DFT results

Q: What does PBEsol give for AlB2-type ScB₂?
A: The lattice constant a is 3.126 Å, the c-axis lattice parameter is 3.484 Å, the density ρ is 3.749 g cm⁻³, the mean nearest-neighbour distance is 2.039 Å, the minimum first-shell distance around Sc is 2.509 Å and the longest center-to-vertex distance in the Sc coordination polyhedron is 2.509 Å.
Measurements on ScB2 (P6/mmm) find a = 3.146, c = 3.518 Å (hexagonal) and a density of 3.67 g/cm³ (AlB2 type, 298 K).

Task: estimate the r²SCAN+D3(BJ) result for monoclinic Hf₂TiS₆ [C2/m, #12] (under biaxial strain of -1% in the (001) plane).
Answer: lattice constant a 18.26 Å, length of lattice vector b 3.521 Å, c-axis lattice parameter 5.828 Å, density ρ 5.293 g cm⁻³, mean nearest-neighbour distance 2.466 Å and minimum first-shell distance around Hf 2.500 Å

Task: estimate the r²SCAN+rVV10 result for trigonal Sc₄GeTe₇ [P3̄m1, #164].
Answer: lattice constant a 4.147 Å, c-axis lattice parameter 23.86 Å, density ρ 5.354 g cm⁻³ and mean nearest-neighbour distance 2.886 Å

Task: estimate the PBE result for orthorhombic Y₃Fe₃Ga₄Al₄ [Immm, #71].
Answer: lattice constant a 4.230 Å, length of lattice vector b 9.404 Å and c-axis lattice parameter 12.35 Å

Q: What does r2SCAN give for CsCl-type IrAl (at 1.5 GPa)?
A: The lattice constant a is 2.988 Å, the density ρ is 13.64 g cm⁻³, the mean nearest-neighbour distance is 2.588 Å, the minimum first-shell distance around Al is 2.588 Å, the longest center-to-vertex distance in the Al coordination polyhedron is 2.588 Å and the relative volume change is -0.576 %.
Experimentally, IrAl (Pm-3m) at ambient pressure has a = 2.983 Å (powder). Experimentally, IrAl (Pm-3m) at ambient pressure has a density of 13.709 g/cm³ (X-ray).

Q: What does PBE give for Zr4Ti2NbMoSi8 [Cm]?
A: The lattice constant a is 10.32 Å, the length of lattice vector b is 7.478 Å, the c-axis lattice parameter is 8.493 Å, the density ρ is 5.555 g cm⁻³, the mean nearest-neighbour distance is 2.540 Å and the conventional unit-cell parameter β is 127.2 degrees.

Task: estimate the r2SCAN result for tetragonal Pb₂HfTiO₆ [I4mm, #107].
Answer: lattice constant a 5.672 Å, c-axis lattice parameter 8.317 Å, density ρ 9.145 g cm⁻³, mean nearest-neighbour distance 2.051 Å, minimum first-shell distance around O 1.821 Å and longest center-to-vertex distance in the O coordination polyhedron 2.207 Å

Task: estimate the PBE result for L12 Ni₃Ge.
Answer: lattice constant a 3.579 Å, density ρ 9.011 g cm⁻³ and mean nearest-neighbour distance 2.531 Å
As measured, it has a = 3.574 Å (polycrystal, powder X-ray diffraction).

Q: What does LDA give for cubic Fe₄C [Pm3̄m, #221] (non-spin-polarized) (remark: doubtful)?
A: The lattice constant a is 3.602 Å, the density ρ is 8.364 g cm⁻³ and the mean nearest-neighbour distance is 1.950 Å.

Task: estimate the PBE result for trigonal FePtNi [P3m1, #156] (under biaxial strain of -1.5% in the (0001) plane).
Answer: lattice constant a 2.633 Å, c-axis lattice parameter 6.430 Å, density ρ 13.31 g cm⁻³, mean nearest-neighbour distance 2.535 Å, minimum first-shell distance around Pt 2.633 Å and longest center-to-vertex distance in the Pt coordination polyhedron 2.710 Å

Task: estimate the PBEsol result for triclinic Ge₂SnSiO₈ [P1, #1] (under biaxial strain of -2.25% in the (001) plane).
Answer: lattice constant a 5.058 Å, length of lattice vector b 5.100 Å, c-axis lattice parameter 8.826 Å, density ρ 3.517 g cm⁻³, mean nearest-neighbour distance 1.716 Å and minimum first-shell distance around Sn 1.934 Å

Task: estimate the PBEsol result for MnFe2Si [Fm-3m] (+2% uniaxial strain along [111]).
Answer: lattice constant a 5.542 Å, density ρ 7.602 g cm⁻³, mean nearest-neighbour distance 2.385 Å, minimum first-shell distance around Si 2.384 Å, longest center-to-vertex distance in the Si coordination polyhedron 2.445 Å and strain averaged over the two transverse directions -0.428 %
Experiment gives unstrained MnFe2Si (Fm-3m) a = 5.671 Å (experiment).